Calculated properties

compound, symmetry, system, functional, remark, result, observed
ZnCa2Si3N6, P1, -, PBE, -, net moment 0.00 μB per atom, -
CsRbPdC2, P-3m1, -, r2SCAN+rVV10, -, net moment 0.00 μB per atom, -
BaCdSe2, P3m1, -, r2SCAN+rVV10, -, net moment 0.00 μB per atom, -
Nb2Cd2O7, Fd-3m, -, "an independent-particle absorption spectrum (r2SCAN, shifted to HSE06's gap)", -, birefringence at 589 nm 0.000; refractive index at 589 nm 2.37; calculated height of the onset of absorption above the band gap 0.52 eV, -
AuLaOF2, Pnma, -, r2SCAN, -, density 6.57 g/cm³; energy above competing phases 274 meV/atom; cohesive energy 5.22 eV/atom, -
Nb2CdBa3O9, P-3m1, -, r2SCAN, -, calculated least direct gap 3.62 eV, -
Zn7CaO8, P3m1, -, "r2SCAN, Reuss's bound at 300 K", -, Reuss bulk modulus at 300 K by r2SCAN 132.3 GPa, -
Li4Zn5Si3, P-6m2, -, "r2SCAN+rVV10, from the optical spectrum", -, plasma energy of the free electrons 5.24 eV, -
AuCu4Ti, F-43m, -, PBEsol with the coupling to phonons, -, Sommerfeld coefficient γ 19.83 mJ/(mol K²), -
SrZnSi, P-6m2, -, PBEsol, -, volume 23.2 Å³ per atom, -
BiTeI, P3m1, -, rev-vdW-DF2, -, net moment 0.00 μB per atom, -
LaCoBe2, R-3m, -, PBEsol, -, net moment 0.00 μB per atom, -
Ti2LuO5Br, Cm, -, HSE06, -, calculated least direct gap 4.24 eV, -
NbTiB2, Amm2, -, r2SCAN, -, volume 11.0 Å³ per atom, -
CsBa4Nb3O12, R-3m, -, HSE06, -, calculated band gap 5.96 eV, -
V2O5, P-4m2, spin polarisation off, r2SCAN, -, volume 12.6 Å³ per atom, V2O5 (Pmmn): volume 12.91 Å³/atom (diffraction)
IrSCl, Pmmn, -, r2SCAN+rVV10, -, exfoliation energy 18.2 meV/Å², -
AuSiAs, R3m, -, r2SCAN, -, energy of formation -0.10 eV per atom, -
Ga3Zn2Li2P5, I-4m2, -, r2SCAN+rVV10, -, energy of formation -0.54 eV per atom, -
Ru2BaSb2, I4/mmm, -, r2SCAN, -, phonon-limited resistivity at 300 K along the best direction in r2SCAN 23.75 μΩ cm, -
Rh3LuB2, P6/mmm, -, r2SCAN, -, energy of formation -0.76 eV per atom, -
TaDyPb2O6, R3, -, PBEsol, 4f levels left out, calculated least direct gap 2.91 eV, -
TaTl2NaTe4, I-42m, -, r2SCAN+rVV10, without LO-TO splitting, top optical phonon 217 cm⁻¹, -
BC2N, Pmm2, -, r2SCAN+D4, -, mean electron mass 0.44 electron masses, -